DFT-PBE run on ilmenite-type NbLiO3 (space group No. 148) finished: computed smallest direct gap = 3.965 eV [observed: NbLiO3 (R3c): smallest direct gap = 4.3 eV (single crystal, 298 K, direct transition)]
rSCAN run on orthorhombic CoPtB2 (space group No. 31) finished: density of states N(E) averaged over approximately EF ± 0.2 eV = 0.381 states/eV per atom
optB88-vdW run on orthorhombic ordered W0.5Mo0.5Se3 (space group No. 51), 2 GPa finished: V/N = 31.7 Å^3/atom
LAK run on tetragonal AgHf2 (space group No. 139) finished: formation energy = -0.02 eV/atom
PET-OMAD-S (machine-learned potential) run on TlSe (space group P63/mmc), started as wurtzite finished: V/N = 32.2 Å^3/atom [observed: TlSe (I4/mcm): volume = 28.02 Å³/atom (diffraction)]
rev-vdW-DF2 run on tetragonal SnMgO2 (space group No. 99) finished: V/N = 17.9 Å^3/atom
revTPSS run on cubic InB3P4 (space group No. 215) (remark: doubtful) finished: Vickers hardness HV from an empirical formula = 10.97 GPa, polycrystalline P-wave velocity = 7.543 km/s, S-wave velocity of the polycrystalline material = 4.370 km/s, Debye temperature (elastic) = 588.3 K
PET-OMat-S (machine-learned potential) run on In2B2N3P (space group P3m1) (remark: without LO-TO splitting) finished: highest Γ-point phonon frequency = 1201 cm^-1
SevenNet-0 (machine-learned potential) run on tetragonal ordered K0.5Na0.5TaO3 (space group No. 123), under biaxial strain of +2.4% in the (110) plane, other dimensions fixed finished: elastic strain energy = 19.61 meV atom⁻¹, average in-plane stress (σxx + σyy)/2 (tensile > 0) = 9.717 GPa
DFT-PBE run on hexagonal HfC (space group No. 186) (remark: without LO-TO splitting) finished: highest Γ-point phonon frequency = 653 cm^-1
DFT-PBE run on monoclinic InYB2N4 (space group No. 8) (remark: without LO-TO splitting) finished: highest Γ-point phonon frequency = 1243 cm^-1
DFT-HSE06 run on hexagonal WS2 (space group No. 194), ε_[11-20] = +2%, uniaxial finished: computed band-gap energy = 1.42 eV [observed: unstrained WS2 (2H, P63/mmc): band gap = 1.35 eV (single crystal, 300 K, indirect, optical absorption)]